PBEsol predicts that C1 Si11 (space group No. 8) has a volume of 18.2 Å³ per atom.
PBE gives N1 Si1 Ti1 (space group No. 109) (+1.6% (001) biaxial strain) a volume of 11.6 Å³ per atom.
PBE+D3(BJ) predicts that ZrCl4 (space group P2/c) has a volume of 27.6 Å³ per atom. Experimentally, ZrCl4 (P2/c) has a volume of 27.82 Å³/atom (diffraction).
PET-MAD-S 1.6 (machine-learned potential) predicts that CsCl-type RuAl (+2.4% strain applied along the [110] axis) has a volume of 13.4 Å³ per atom. Experimentally, unstrained RuAl (Pm-3m) has a volume of 13.39 Å³/atom (diffraction).
r2SCAN gives Ge1 O8 Si3 (space group No. 81) (+0.5% (001) biaxial strain) a volume of 15.2 Å³ per atom.
PET-OMAD-S (machine-learned potential) gives Mo2 Si10 W3 (space group No. 12) a volume of 13.3 Å³ per atom.
PBE+D3(BJ) predicts that I2 P1 Pb1 Y1 (space group No. 187) (pressurized to 4 GPa) has a volume of 35.6 Å³ per atom.
r2SCAN gives Ag2 Cu1 Sn1 (space group No. 156) a volume of 18.1 Å³ per atom.
LDA predicts that S1 W1 (space group No. 187) has a volume of 13.9 Å³ per atom.
PBEsol gives Al3 In2 P5 (space group No. 44) (+2% (100) biaxial strain) a volume of 22.9 Å³ per atom.
PET-MAD-S 1.6+D3(BJ) (machine-learned potential) gives Bi2 Sb4 Te9 (space group No. 164) (-1.5% (0001) biaxial strain) a volume of 33.1 Å³ per atom.
PBE+D3(BJ) predicts that Pd2 Se2 Sn1 Te4 (space group No. 156) has a volume of 24.1 Å³ per atom.
optB88-vdW predicts that O2 Si1 (space group No. 56) has a volume of 13.8 Å³ per atom. Measurements on O2 Si1 (P3121) find a volume of 12.58 Å³/atom (diffraction).
MACE-MPA-0 (machine-learned potential) gives O8 Ti3 V1 (space group No. 65) (-1.2% (100) biaxial strain) a volume of 10.4 Å³ per atom.
MACE-MPA-0 (machine-learned potential) gives Cu1 In1 Se2 (space group No. 31) a volume of 25.6 Å³ per atom. In experiments on Cu1 In1 Se2 (I-42d), the volume is 24.29 Å³/atom (diffraction).
MACE-MPA-0 (machine-learned potential) gives Ge4 S5 Sn1 (space group No. 139) a volume of 21.6 Å³ per atom.